Calculated properties

When Ba1 Ge1 H2 O4 (I-42d, no. 122) (at 6 GPa) is calculated with HSE06@PBE, the theoretical band gap is 6.43 eV.

When wurtzite GaAs (P63mc) (-2.4% biaxial strain in the (0001) plane) is calculated with DFT-r2SCAN, the lowest optical phonon at the zone centre (negative if imaginary) is 60.07 cm⁻¹.

When BaZrSe₃ (barium zirconium selenide) (P6₃/mmc, no. 194) is calculated with DFT-PBE (remark: doubtful: it includes the strain energy of another functional's geometry), the formation energy is -1.60 eV per atom.

We ran PBE+U on NaFeO₂ (sodium ferrite) (C2/m, no. 12) ((001) in-plane biaxial strain of +2%, no out-of-plane cell relaxation) and found that its largest spin moment on one atom is 4.184 μB. Experiment gives unstrained NaFeO2 (β, Pna21) an ordered moment of 4.2 μB (for Fe, 290 K).

When O4 Si1 Sn1 (Pmmm, no. 47) (at 10 GPa) is calculated with PBE+D3(BJ), the volume is 9.9 Å³ per atom.

When Sn1 Y1 Zn1 (Imma, no. 74) is calculated with DFT-PBE, the density is 6.680 g/cm³, the mean distance to the nearest neighbour is 2.976 Å, the lattice constant a is 5.513 Å, the lattice constant b is 6.055 Å, the lattice constant c is 8.132 Å and the mean distance from the Sn site to its 12 nearest neighbours is 3.138 Å.

When Cu2CdSnTe2S2 (Fmm2) (+2% biaxial strain in the (001) plane) is calculated with DFT-r2SCAN, the energy relative to the unstrained cell is 3.943 meV/atom and the mean in-plane stress, positive in tension is 1.219 GPa.

We ran GW (G₀W₀@PBE) on MgGeN2 (P3m1) (+1% biaxial strain in the (0001) plane) and found that its theoretical band gap is 1.12 eV. When MgGeN2 (Pna21) is measured, the band gap is 4.28 eV (film, optical transmittance).

We ran EAM (force field) on Co6 Ta1 W1 (P-6m2, no. 187) and found that its elastic constant C11 is 127.8 GPa, its elastic constant C12 is 388.1 GPa, its elastic constant C13 is 144.1 GPa, its elastic constant C33 is 355.0 GPa and its elastic constant C44 is 47.17 GPa.

We ran DFT-r2SCAN on Cd4SeTe3 (Pmm2) (-4.5% biaxial strain in the (100) plane, other dimensions held) and found that its mean electron effective mass is 0.10 electron masses.

We ran DFT-PBE on Lu3 Ni2 Sn2 (Pbcm, no. 57) and found that its volume is 21.0 Å³ per atom.

When Hf5 N7 Zr2 (C2/m, no. 12) (at 3 GPa) is calculated with DFT-PBE, the longest distance from Hf to its first shell of neighbours is 2.277 Å and the change in volume is -1.107 %.

We ran r2SCAN+D3(BJ) on Mo1 S8 Ta1 W2 (P3m1, no. 156) and found that its theoretical band gap is 0.00 eV.

When As1 Ga3 N2 (I-4m2, no. 119) (-1.5% (100) biaxial strain) is calculated with AM05, the density of states within about 0.2 eV of the Fermi level is 0.076 states/eV per atom, the energy relative to the unstrained cell is 4.492 meV/atom and the mean in-plane stress, positive in tension is -3.486 GPa.

When Ba2 O6 Ru1 Ta1 (P4/mmm, no. 123) (-1% [100] uniaxial strain) is calculated with DFT-PBEsol, the net magnetic moment is 0.07 μB per atom.

When C1 Si2 Sn1 (R3m, no. 160) (at 4 GPa) is calculated with DFT-r2SCAN, the density of states within about 0.2 eV of the Fermi level is 0.242 states/eV per atom and the mean Fermi velocity is 10.64 10⁵ m/s.